Computed values

formula, symmetry, system, method, remark, result, lab value
orthorhombic V₃Ti₅Si₈, Cmmm, -, r2SCAN, -, cell length a 8.456 Å; cell length b 14.96 Å; c lattice constant 3.495 Å, -
monoclinic ordered Zn₀.₅Cd₀.₅S₀.₅Se₀.₂₅Te₀.₂₅, Pm, -, r2SCAN, -, cell length a 6.842 Å; cell length b 4.112 Å; c lattice constant 7.218 Å; density ρ 5.122 g/cc; average nearest-neighbor distance 2.459 Å; average distance from Cd to its 4 nearest neighbors 2.641 Å, -
orthorhombic AlInMgO₄, Imma, -, r2SCAN, -, cell length a 5.917 Å; cell length b 6.127 Å; c lattice constant 8.596 Å, -
monoclinic elemental silver, C2/m, -, r2SCAN, -, cell length a 5.039 Å; cell length b 2.909 Å; c lattice constant 7.296 Å, -
MgZnO2, Cm, "Mn substituting for Mg (site 1 of 2), 1 in 9", r2SCAN, -, cell length a 5.644 Å; cell length b 9.776 Å; c lattice constant 5.178 Å; average distance from the impurity site to the 4 nearest atoms 2.041 Å; ΔV/V (per-atom volumes) 0.719 %, -
rhombohedral Sc₄Y₃N₇, R3m, "C_N (site 4 of 7), 4.76% C substitution", PBE, -, cell length a 3.323 Å; c lattice constant 56.92 Å; average distance from the impurity site to the 6 nearest atoms 2.379 Å; ΔV/V (per-atom volumes) 0.532 %, -
Hf3S5Se, P3m1, -, PBE+D3(BJ), -, cell length a 3.623 Å; c lattice constant 17.42 Å, -
rhombohedral Al₂Sc₅N₇, R3̄m, "O_N (site 3 of 4), 4.76% O substitution", PBE, -, cell length a 3.112 Å; c lattice constant 53.18 Å; average distance from the impurity site to the 6 nearest atoms 2.248 Å; ΔV/V (per-atom volumes) -0.105 %, -
Na4HgP2, R-3m, -, r2SCAN, -, cell length a 4.978 Å; c lattice constant 25.55 Å, "a = 5.008, c = 25.447 Å (diffraction)"
hexagonal In₂CO, P6̄m2, -, PBEsol, -, cell length a 3.872 Å; c lattice constant 4.724 Å, -
tetragonal Fe₂Sr₃O₅Cl₂, I4/mmm, "Te_Cl, 25% Te substitution", PBEsol, not the ground state, cell length a 3.888 Å; c lattice constant 24.81 Å; average distance from the impurity site to the 5 nearest atoms 3.169 Å; ΔV/V (per-atom volumes) 5.830 %, -
orthorhombic lithium disilicate, Ccc2, -, LDA, -, cell length a 5.748 Å; cell length b 14.55 Å; c lattice constant 4.736 Å; density ρ 2.517 g/cc; average nearest-neighbor distance 1.672 Å; average distance from Si to its 4 nearest neighbors 1.627 Å, "a = 5.8, b = 14.66, c = 4.806 Å (Weissenberg and precession X-ray photographs, on the paper's own axes), density = 2.454 g/cm³ (orthorhombic)"
kesterite-type CZTSe, -, -, PBE, -, cell length a 5.769 Å; c lattice constant 11.53 Å, "a = 5.694, c = 11.353 Å (300 K, powder XRD)"
hexagonal Co₄YB, P6/mmm, -, PBEsol, -, cell length a 4.925 Å; c lattice constant 6.749 Å, "a = 5.026 Å (CeCo4B type, 298 K)"
triclinic Ni₃LiNa₂O₆, P1̄, -, PBEsol, -, cell length a 2.985 Å; cell length b 6.061 Å; c lattice constant 6.613 Å; density ρ 4.819 g/cc; average nearest-neighbor distance 1.967 Å; min. internuclear distance 1.877 Å, -
Cr3Si-type OsMo₃, -, "Co_Os, 1 of 8 replaced", r2SCAN, -, cell length a 4.964 Å; average distance from the impurity site to the 12 nearest atoms 2.742 Å; ΔV/V (per-atom volumes) -0.643 %, -